Calculated properties

When a (10-10)-oriented TiVC2 surface in R-3m (film thickness 5.2 Å) is calculated with DFT (PBE), the mean distance to the closest neighbouring atom is 1.935 Å, the geometric slab thickness excluding atomic radii is 4.177 Å and the shortest interatomic distance is 1.845 Å.
We ran RPBE on a (001)-oriented Ta2NbC3 surface in Immm (film thickness 19.0 Å) and found that its DOS near E_F (about ±0.2 eV) is 0.374 states/eV per atom.
When the (10-10) facet of tungsten mononitride (WN) in P63mc (film thickness 7.5 Å) is calculated with DFT (PBE), the DOS near E_F (about ±0.4 eV) is 0.585 states/eV per atom.
When In3Ga3Sb2As4 in Cm is calculated with PET-MAD-S 1.6 (machine-learned potential), the G_H is 28.44 GPa, the Hill Young's modulus E_H is 72.35 GPa, the highest Γ-point phonon frequency of the simulation cell is 235.0 cm⁻¹, the mixing energy relative to InGaSb2 and InGaAs2 in the R3m structure is 15.96 meV/atom, the isotropic Poisson ratio (VRH) is 0.272 and the Vickers hardness H_V from an empirical formula is 4.294 GPa.
When B2 iron rhodium is calculated with RPBE, the DOS near E_F (about ±0.2 eV) is 0.934 states/eV per atom, the avg. Fermi velocity v_F is 3.075 10⁵ m/s, the DOS spin polarization near E_F is -80.22 % and the largest atomic spin magnetic moment is 3.179 Bohr magnetons. Measurements on it find an ordered moment of 3.17 μB (CsCl type, for Fe, ferromagnetic state above 320 K, near-equiatomic).
We ran PBE+D3(BJ) on a neutral native S interstitial in PdTaNbS6 in Cm (supercell size: 27 atoms) and found that its DOS near E_F (about ±0.4 eV) is 0.199 states/eV per atom.
When a (11-20)-oriented Al5PAs4 surface in R3m (film thickness 6.0 Å) is calculated with DFT (PBEsol), the electron affinity (EA) is 5.2 eV.
We ran r2SCAN meta-GGA on B2 ScCu in Pm-3m and found that its bulk modulus B_0 is 96 GPa.
We ran HSE06@PBE on a neutral Cd-on-Be antisite in Cd3BeS2Se2 in Cmm2 (32-atom cell) and found that its calculated maximum bandgap in the neighbourhood of the Fermi energy is 2.064 eV and its calculated HOMO-LUMO energy gap ΔE_HL is 2.064 eV.
We ran HSE06 hybrid DFT on HfZrO4 in Pban and found that its calculated bandgap energy is 5.9 eV.
We ran optB86b-vdW on a sheet of SnGeSe4 in P2/m (2 layers) (remark: doubtful) and found that its DOS near E_F (about ±0.2 eV) is 0.118 states/eV per atom.
When the (100) surface of Al2PAs in P-4m2 (17.9 Å film) is calculated with DFT (PBE), the specific surface energy is 0.8 J/m².
When a (110)-oriented NaCl-type thorium monosulphide surface (film thickness 4.0 Å) is calculated with DFT (PBEsol), the workfunction is 3.1 eV. Experimentally, ThS (Fm-3m) has a work function of 3.4 eV (Richardson constant 100 A/cm2K2).
When Fe2CoNi in P4/mmm is calculated with DFT (PBEsol), the DOS near E_F (about ±0.4 eV) is 1.157 states/eV per atom, the DOS spin polarization near E_F is -17.19 % and the largest atomic spin magnetic moment is 2.566 Bohr magnetons.
When the (10-10) surface of Nb2GaC in P63/mmc (10.7 Å film) is calculated with DFT-LDA, the specific surface energy is 3.2 J/m².
We ran revPBE on TiVO3 in R3c (remark: doubtful: it includes the strain energy of another functional's geometry) and found that its E_form is -2.5 eV atom⁻¹.
When CsK3Ag2Bi2 in Pm is calculated with PET-OMat-S (machine-learned potential), the cell volume per atom is 40 Å³ per atom.
When a (11-20)-oriented MgZnO2 surface in P3m1 (film thickness 9.8 Å) is calculated with DFT (PBEsol), the specific surface energy is 1.2 J/m².
We ran PET-MAD-S 1.6 (machine-learned potential) on TaW2MoP4 in Pmm2 and found that its E_form is -0.6 eV atom⁻¹.
We ran DFT (PBEsol) on TiIrSi2 in Pmn21 and found that its E_form is -0.7 eV atom⁻¹.
We ran DFT (PBE) on a (110)-oriented Ba2CaOsO6 surface in Fm-3m (film thickness 11.9 Å) and found that its mean distance to the closest neighbouring atom is 2.137 Å, its geometric slab thickness excluding atomic radii is 11.26 Å and its shortest interatomic distance is 1.806 Å.
We ran MACE-MPA-0 (machine-learned potential) on wurtzite GaSb in P63mc and found that its cell volume per atom is 30 Å³ per atom.
When MgCdZn2S4 in R3m is calculated with DFT (PBEsol), the bulk modulus B_0 is 67 GPa.
We ran SCAN on a free-standing 2D crystal of bismuth(III) iodide (BiI3) in P-31m (number of layers: 2) and found that its ionization energy is 6.6 eV. As measured, BiI3 (R-3) has an ionisation energy of 6.3 eV (film, ultraviolet photoelectron spectroscopy).
We ran DFT (PBEsol) on the (100) surface of RuNiGeSi in P21 (14.0 Å film) (remark: doubtful: it includes the strain energy of another functional's geometry) and found that its specific surface energy is 1.8 J/m².
We ran DFT (PBE) on a (110)-oriented SrHg surface in Pm-3m (film thickness 11.4 Å) and found that its mean distance to the closest neighbouring atom is 3.391 Å, its geometric slab thickness excluding atomic radii is 8.539 Å and its shortest interatomic distance is 3.375 Å.
We ran PET-OMat-S (machine-learned potential) on Li2CaAg3 in P-3m1 and found that its θ_D^el is 212.2 K.
We ran HSE06@PBE on the (100) facet of yttrium orthotantalate (YTaO4) in P21 (film thickness 5.2 Å) and found that its calculated smallest direct gap is 4.785 eV. As measured, bulk YTaO4 (C2/c) has a band gap of 5.0 eV (transmittance).
We ran DFT (PBE) on HfTiSiGeO8 in I-4m2 and found that its density is 5.774 g/cc, its mean distance to the closest neighbouring atom is 1.758 Å, its lattice constant a is 6.520 Å, its lattice parameter c is 6.156 Å, its average bond length from Si to its 4 closest atoms is 1.637 Å and its average bond length from Ge to its 4 closest atoms is 1.762 Å.
When rock-salt lithium fluoride is calculated with HSE06 hybrid DFT, the calculated maximum bandgap in the neighbourhood of the Fermi energy is 11.12 eV and the calculated HOMO-LUMO energy gap ΔE_HL is 11.12 eV. Experiment gives it a band gap of 13.7 eV (rock salt, mostly low-temperature values).
We ran DFT (PBE) on N at the O position (site 3 of 3) in monoclinic gallium sesquioxide (site fraction 1/18) and found that its total magnetization of the cell is 1 Bohr magnetons and its largest atomic spin magnetic moment is 0.748 Bohr magnetons.
When In3AlGa2P3As3 in Cm is calculated with r2SCAN+D3(BJ) (remark: doubtful: it includes the strain energy of another functional's geometry), the E_form is -0.4 eV atom⁻¹.